DFT results

TaRu (space group P4/mmm) (-0.5% biaxial strain in the (100) plane) was studied in DFT-r2SCAN, where its density of states within about 0.2 eV of the Fermi energy equals 0.926 states/eV per atom, its Fermi velocity averaged over the Fermi surface equals 5.077 10⁵ m/s, its energy relative to the unstrained structure equals 1.070 meV per atom and its mean in-plane stress σ∥ (positive = tensile) equals -2.029 GPa.
Within PET-MAD-S 1.6 (machine-learned potential), Li2RaGeSe4 (space group I-42m) (-1.6% uniaxial strain along [100]) is found to have an average volume per atom of 27 Å³/atom.
Ru7Ag (space group Fmm2) was studied in PET-OMat-S (machine-learned potential), where its isotropic shear modulus μ (Hill approximation) equals 134.2 GPa, its Hill-averaged Young's modulus equals 343.5 GPa, its polycrystalline Poisson's ratio ν (Hill average) equals 0.279, its polycrystalline longitudinal elastic wave velocity vl equals 6.064 km s⁻¹, its transverse sound velocity vt of the polycrystalline aggregate equals 3.355 km s⁻¹ and its Debye temperature (elastic) equals 459.6 K.
Within r²SCAN+rVV10, RuVCoGa (space group F-43m) is found to have a density of states within about 0.2 eV of the Fermi energy of 0.585 states/eV per atom, a Fermi velocity averaged over the Fermi surface of 2.431 10⁵ m/s, a spin polarisation near the Fermi level of 92.16 % and a highest spin moment of any atom of 1.131 μB.
Within DFT-PBEsol, Nb4 Zn3 (space group P6/mmm) is found to have an isotropic shear modulus μ (Hill approximation) of 98.02 GPa, a Hill-averaged Young's modulus of 247.1 GPa, a c11 of 316.4 GPa, a c12 of 90.49 GPa, a c13 of 105.5 GPa and a c33 of 312.5 GPa.
C4H24Cl2N8NiO8Te4 (space group P-1) was studied in DFT-PBEsol, where its calculated energy gap equals 0.0 eV.
Within AM05, Au2 Co1 Sn1 (space group F-43m) (remark: doubtful: it includes the strain energy of another functional's geometry) is found to have a ΔHf of 0.2 eV/atom.
C1 Cd1 Hf2 (space group Cmcm) was studied in PET-OMAD-S (machine-learned potential), where its ΔHf equals -0.6 eV/atom.
Within DFT-r2SCAN, cubic perovskite BaNbO3 (space group Pm-3m) (at 2 GPa) is found to have a calculated energy gap of 0.0 eV.
scandia (space group Pbcn) was studied in DFT (LDA), where its average volume per atom equals 11 Å³/atom. Experimentally, Sc2O3 (Ia-3) has a volume of 11.80 Å³/atom (diffraction).
Ta4Nb3 (space group P6/mmm) was studied in TPSS (remark: doubtful: it includes the strain energy of another functional's geometry), where its ΔHf equals 0.2 eV/atom.
Within DFT-PBEsol, C1 In2 Zr1 (space group P63/mmc) is found to have a c33 of 191.5 GPa, a c44 of 30.65 GPa, a polycrystalline Poisson's ratio ν (Hill average) of 0.332, a polycrystalline longitudinal elastic wave velocity vl of 4.492 km s⁻¹, a transverse sound velocity vt of the polycrystalline aggregate of 2.255 km s⁻¹ and a Debye temperature (elastic) of 286.1 K.
Sn3O4 (space group P21/c) was studied in HSEsol, where its calculated energy gap equals 2.4 eV. When Sn3O4 (P21/c) is measured, the band gap is 2.46 eV (powder, nanostructure, UV-vis diffuse reflectance).
C4 F6 (space group R-3m) (+3% (0001) biaxial strain) was studied in PBEsol+D3(BJ), where its average volume per atom equals 13 Å³/atom.
ordered Ta0.5Nb0.5N (space group Cm) (pressurized to 3 GPa) was studied in DFT-r2SCAN, where its longest N bond length in the first coordination shell equals 2.132 Å and its relative change in volume ΔV/V0 equals -1.183 %.
Ba1 P1 Pt2 (space group I41/amd) (+3% (110) biaxial strain) was studied in DFT (LDA), where its calculated energy gap equals 0.0 eV.